Computed values

r2SCAN run on BaSrCrRuO₆ in F-43m finished: net magnetic moment μ = 0.0 μB per atom
HSE06 run on Cu₂CdGeTeSe₃ in Cm finished: calculated smallest direct band-gap energy Eg,dir = 0.79 eV
r2SCAN+U run on TiO2 in Fd-3m, no spin finished: ΔHf = -3.1 eV per atom [expt.: TiO2 (phase not stated): formation enthalpy -938.7 kJ/mol (298 K)]
r2SCAN run on Fe₆NiPt in Fm-3m finished: V/N = 12 Å3/atom
PBEsol run on Ca₂La₃Ge₅ in C222₁ finished: density = 5.55 g/cm^3, DOS at the Fermi level = 0.38 per eV per atom
r2SCAN+D4 run on LiHgBi in Pnma finished: density = 8.73 g/cm^3, ΔE vs. competing phases = 37 meV atom⁻¹, DOS at the Fermi level = 0.06 per eV per atom
r2SCAN+rVV10 run on Zn₉Be₂Mn₂As₂Te₁₀ in P4₂/nmc finished: net magnetic moment μ = 0.0 μB per atom
r2SCAN+rVV10 run on VTe₂ in C2/m finished: V/N = 26 Å3/atom [expt.: volume 24.47 Å³/atom (diffraction)]
r2SCAN+rVV10 run on Ga₂Ge₃Bi₅ in I4/mmm finished: net magnetic moment μ = 0.0 μB per atom
r2SCAN run on BaIrO₅ in P-1 finished: maximum local moment m_max = 0.25 μB, saturation magnetization = 0.00 T, lowest energy among non-FM spin configurations, referenced to FM = -30 meV per magnetic atom
r2SCAN+rVV10 run on BaFe₂O₃(OH)₂·9H₂O in P-1 finished: bulk modulus B0 = 27 GPa
HSE06 run on LaYSc2O6 in Pmc21 finished: calculated smallest direct band-gap energy Eg,dir = 6.05 eV
PBEsol+DMFT at 600 K with a fixed double counting, paramagnetic run on VPd₅ in C2/m, double counting: fixed, bands: pbesol, kelvin: 600 finished: DMFT gap in the paramagnetic phase = 0.0 eV, DMFT mass enhancement = 1.81, coefficient of the T-linear electronic heat capacity per formula unit in DMFT = 34.3 mJ/(mol K²), largest long-lived local moment of the paramagnet along a single axis from dynamical mean-field theory = 1.40 μB, maximum root-mean-square z component of the instantaneous local moment in DMFT = 2.31 μB
r2SCAN run on CaBeSi in P4/nmm finished: density = 2.35 g/cm^3, ΔE vs. competing phases = 78 meV atom⁻¹, atomization energy per atom = 3.86 eV per atom, DOS at the Fermi level = 0.09 per eV per atom
r2SCAN run on Li₃La₂V₄O₁₂ in P4₂/mmc finished: rigidity modulus = 107 GPa, tensile modulus = 268 GPa
r2SCAN run on Sc₂BiS in R-3m finished: V/N = 22 Å3/atom